* Al4N3P (space group P3m1), (11-20) surface, 8.2 Å film: PET-MAD-S 1.6 (machine-learned potential) γ_surf 1.2 J m⁻²
* cubic AgAu3 (space group Pm-3m): DFT (LDA) theoretical density 17.61 g/cm³, average nearest-neighbour interatomic distance 2.856 Å, unit cell dimension a 4.039 Å, average distance from Ag to its 12 nearest neighbors 2.856 Å, average distance from Au to its 12 nearest neighbors 2.856 Å
* orthorhombic PtSn4(001) (space group Ccce), film thickness 9.8 Å: DFT-PBE γ_surf 0.6 J m⁻²
* monoclinic MgGeO3 (magnesium metagermanate) (space group C2/m), (100) facet, film thickness 6.2 Å: DFT-PBE (remark: doubtful: it includes the strain energy of another functional's geometry) γ_surf 0.2 J m⁻²
* bcc tantalum, neutral O_i center, 32 atoms per supercell: DFT-PBE displacement d_max of the most displaced host atom 0.366 Å
* tetragonal ordered Hf0.5Zr0.5SiO4 (space group I-4m2), neutral v_Si center (site 2 of 2), 36 atoms per supercell: DFT-r2SCAN net magnetic moment of the simulation cell (spin only) 4 μB, highest spin moment of any atom 0.831 μB
* Bi3Se4, P_Se center (6-fold site) in a sheet, 1 of 16 replaced: DFT-PBE (remark: doubtful) work function 4.6 eV
* orthorhombic Ag2S (silver sulfide) (space group Cmcm), (100) facet, film thickness 7.0 Å: DFT-PBEsol γ_surf 0.5 J m⁻²
* monoclinic Cd3Se2S (space group Cc): DFT-r2SCAN average volume per atom 28 Å³/atom
* hexagonal ordered W0.5Mo0.5SSe (space group P-6m2), neutral Mo_Se center, 24-atom supercell, referenced to the pure elements: rev-vdW-DF2 defect formation enthalpy ΔH_f 4.8 eV
* ZnSe (zinc selenide), neutral Se_i center, 32 atoms per supercell: DFT-PBE displacement d_max of the most displaced host atom 1.212 Å
* FeB-type lanthanum monosilicide(010), film thickness 10.0 Å: DFT-r2SCAN work function 2.9 eV
* rhombohedral ordered Sn0.5Ge0.5BiSbS4 (space group R3m): DFT (LDA) (remark: doubtful: it includes the strain energy of another functional's geometry) ΔH_f -0.4 eV per atom
* YIrCoSi2 (space group I-4m2), neutral H interstitial, 25-atom cell: DFT-PBE density of electronic states g(E) within roughly 0.4 eV on either side of the Fermi level 0.450 states/eV per atom
* ordered BiSbSe1.5Te1.5, neutral v_Te center (next to 3 Bi) in a sheet, 20-atom supercell, referenced to the pure elements: MACE-MPA-0+D3(BJ) (machine-learned potential) defect formation enthalpy ΔH_f 0.9 eV
* rhombohedral ScSbSe2Te (space group R3m), two-dimensional structure, 2 monolayers: PBE+D3(BJ) average nearest-neighbour interatomic distance 2.798 Å, distance between the outermost atomic planes 16.35 Å, mean interlayer d-spacing 9.668 Å
* cubic LaPtSb (space group F-43m), Sn_Sb center, 1 of 8 replaced: DFT-PBEsol unit cell dimension a 6.772 Å, average distance from the dopant site to its 4 nearest neighbors 2.909 Å, volume change per atom 0.338 %
* SiC (space group P63/mmc): DFT-PBE density of electronic states g(E) within roughly 0.2 eV on either side of the Fermi level 0.119 states/eV per atom
* PdSeS (space group P212121), (100) surface, 8.4 Å film: DFT-HSE06 (remark: doubtful: the step to a band edge, which was taken from another method's bands, may not hold here) calculated minimum vertical band gap 0.184 eV [measured: bulk PdSeS (alloy, Pbca): band gap = 0.65 eV]
* BaPtP (space group P213), Te substituting for P, 1 in 8: SevenNet-l3i5 (machine-learned potential) ΔE_sub 0.0 eV
* CoAgCu3 (space group Imm2), (010) surface, 5.4 Å film: EAM (force field) γ_surf 1.5 J m⁻²
* rhombohedral Mo3CP2 (space group R32), O_C center, 1 of 4 replaced: DFT (LDA) density of electronic states g(E) within roughly 0.4 eV on either side of the Fermi level 0.541 states/eV per atom
* monoclinic ordered Zr0.5Ti0.5O2(100) (space group C2/m), film thickness 10.4 Å: DFT-PBE calculated band gap 2.4 eV [measured: bulk Zr0.5Ti0.5O2 (alloy, Pbcn): band gap = 3.65 eV (diffuse reflectance at room temperature)]
* monoclinic ordered GeSb2Se0.5Te3.5 (space group Cm), two-dimensional structure, 1L: HSE06@PBE calculated minimum vertical band gap 0.791 eV